Computed values

InSn intermetallic [Pmmn] | SG4 | volume: 26 Å³ per atom
SrLi2GeS2Se2 [C2] | PET-OMat-S+D3(BJ) (machine-learned potential) | volume: 22 Å³ per atom
Ca2Zn4Si3Ge [Amm2] | PET-MAD-S 1.6 (machine-learned potential) | volume: 18 Å³ per atom
Mg3Zn2O5 [I4/mmm], at 12 GPa | rigid-ion Morse (force field) | volume: 9 Å³ per atom
GaAl3N2P2 [Pm], +3% strain applied along the [001] axis | MACE-MPA-0 (machine-learned potential) | volume: 15 Å³ per atom
Cu2TlAlTe4 [I-42m] | r²SCAN+D3(BJ)-ATM | volume: 29 Å³ per atom
hafnium tin sulfide (Hf2SnS6) [P-3m1], under an applied pressure of 1 GPa | PET-MAD-S 1.6+D3(BJ) (machine-learned potential) | volume: 22 Å³ per atom
nickel boride (NiB) [Cmcm] | TM | volume: 8 Å³ per atom [experiment: volume = 8.02 Å³/atom (diffraction)]
KRbO2 [Imm2] | r2SCAN | volume: 21 Å³ per atom
full-Heusler MnRh2Sb [Fm-3m] | TM | volume: 15 Å³ per atom
TiWS2Te2 [P3m1] | rVV10 | volume: 23 Å³ per atom
NOIF4 [I4cm], under an applied pressure of 3 GPa | r²SCAN+D4 | volume: 14 Å³ per atom
magnesium cadmium zinc telluride (Mg2CdZn3Te6) [P3m1] | MACE-MPA-0+D3(BJ) (machine-learned potential) | volume: 31 Å³ per atom
C3Si5 [I-42m] | LDA | volume: 12 Å³ per atom
Sc4MoAl3 [I4/mmm] | PET-OMat-S (machine-learned potential) | volume: 19 Å³ per atom
scandium gallium nitride (Sc3GaN4) [I4/mmm], under an applied pressure of 5 GPa | r2SCAN | volume: 11 Å³ per atom